DFT results

According to HSE06, Nb3In in P4/mmm, no. 123 has a formation energy of -0.10 eV per atom.

According to PET-OMat-S (machine-learned potential), ordered Ni2In0.5Ga2.5 in Cm, no. 8 has a formation energy of -0.35 eV per atom.

At the PBEsol level, Hg5ZnS2Te4 in P3m1, no. 156 (remark: doubtful) shows a lattice constant c of 21.61 Å.

According to optB88-vdW, UAu2Si2 in I4/mmm, no. 139 has a density of states within about 0.4 eV of the Fermi level of 1.271 states/eV per atom and a largest spin moment on one atom of 2.377 μB. As measured, it has an ordered moment of 0.9 μB (for U, give or take 0.1, in an up-up-down pattern of equal moments, at 2 K, by neutron diffraction and magnetisation, on a single crystal).

According to PBEsol, BaAl2Hf2O8 in P-3, no. 147 (remark: without LO-TO splitting) has a highest zone-center phonon frequency of 972 cm⁻¹.

According to revTPSS, Nb2ZrGeO8 in I-42m has a density of states within about 0.4 eV of the Fermi level of 0.484 states/eV per atom.

At the HISS level, CoPt7 in Fm-3m, no. 225 shows a density of states within about 0.2 eV of the Fermi level of 0.467 states/eV per atom, a spin polarisation near the Fermi level of -49.79 % and a largest spin moment on one atom of 2.548 μB.

At the HSE06 level, BaMoS4 in I4_1/a, no. 88 (+2.4% biaxial strain in the (001) plane) shows a calculated smallest direct gap of 2.011 eV, an energy relative to the unstrained cell of 3.843 meV/atom and a mean in-plane stress, positive in tension of 0.986 GPa.

According to HSEsol, Ti2PtPdGa2 in P-6m2 has a density of states within about 0.2 eV of the Fermi level of 0.429 states/eV per atom.

According to HSE06, BaFeO2H in P4/mmm, no. 123 (spins parallel) has a net magnetic moment of 1.00 μB per atom.

According to rVV10, Si3O4 in P2_1/c, no. 14 has a mean distance from the Si site to its first shell of neighbours of 1.815 Å.

According to MS-PBEl, CaAu4P2 in Cmmm, no. 65 (remark: doubtful: it includes the strain energy of another functional's geometry) has a formation energy of -0.31 eV per atom.

According to mBEEF, Mn2B2Si in Cmmm, no. 65 has a density of states within about 0.2 eV of the Fermi level of 0.311 states/eV per atom.

According to SevenNet-l3i5 (machine-learned potential), InGaMgO4 in R3m, no. 160 has an elastic constant C44 of 61.65 GPa, a Poisson's ratio (Hill average) of 0.327, a longitudinal speed of sound in a polycrystal of 6.371 km/s, a transverse speed of sound in a polycrystal of 3.228 km/s and an elastic Debye temperature of 469.6 K.

At the optB88-vdW level, Pt3CuGe6 in R-3m (+3% uniaxial strain along [0001], other dimensions held) shows a density of states within about 0.2 eV of the Fermi level of 0.364 states/eV per atom.

At the r2SCAN level, LaZn3Al in I4mm, no. 107 shows a formation energy of -0.43 eV per atom.